DFT results

Mo2Co3Al in Cmmm, no. 65 (at 2 GPa) was studied in r2SCAN, where its lattice parameter a equals 4.188 Å, its cell length b equals 12.98 Å, its c lattice constant equals 2.694 Å, its ρ_calc equals 8.976 g/cm³, its average nearest-neighbor distance equals 2.419 Å and its shortest center-to-vertex distance in the Al coordination polyhedron equals 2.322 Å.
AuAgCu2In in R3m, no. 160 was studied in MACE-MPA-0 (machine-learned potential), where its formation enthalpy equals 0.1 eV per atom.
CoPtRu6Si8 in Pm, no. 6 was studied in PBEsol, where its formation enthalpy equals -0.6 eV per atom.
Co5Ti6 in Immm, no. 71 (cell parameters taken from Co5Al6) was studied in HSEsol, where its calculated bandgap energy equals 0.0 eV.
Within WC, MgInSnSb in P4mm, no. 99 (-0.75% strain applied along the [001] axis) (remark: doubtful) is found to have a N(E) within ~0.2 eV of E_F of 0.416 states/eV per atom and an average Fermi velocity of 9.307 10⁵ m/s.
NiPS3 in C2/m, no. 12 (+2% strain applied along the [100] axis) was studied in HSEsol, where its calculated bandgap energy equals 2.7 eV. In experiments on NiPS3 (C2/m), the optical gap is 1.8 eV (roughly, the onset of absorption above weak d–d peaks, between 10 and 400 K, by spectroscopic ellipsometry, on a single crystal).
Within r²SCAN+D3(BJ), C3S8 in P-1, no. 2 is found to have a lattice parameter a of 4.332 Å, a cell length b of 9.095 Å, a c lattice constant of 11.71 Å, a ρ_calc of 2.168 g/cm³ and an average nearest-neighbor distance of 1.741 Å. As measured, it has a = 4.42, b = 9.136, c = 11.762 Å (X-ray diffraction, on the paper's own axes).
Ba2Au3In4Ga in P-4m2 was studied in PBEsol, where its N(E) within ~0.2 eV of E_F equals 0.531 states/eV per atom.
Within rMS-RPBEl, HfPdNiGa in F-43m, no. 216 is found to have a N(E) within ~0.2 eV of E_F of 0.628 states/eV per atom and an average Fermi velocity of 4.104 10⁵ m/s.
Within r2SCAN, VPtAl in P63/mmc, no. 194 (magnetic ordering: ferromagnetic) is found to have a calculated bandgap energy of 0.0 eV.
Within MS1, ordered In0.2Al0.8As0.2P0.2Sb0.6 in P1, no. 1 (P1 configuration, 80% heteroatomic pairs) (remark: doubtful) is found to have a hole effective mass (harmonic mean over directions) of 0.232 m_e.
Within PBEsol, ordered Cd0.5Mg0.5S in I-42d, no. 122 is found to have a calculated bandgap energy of 2.1 eV.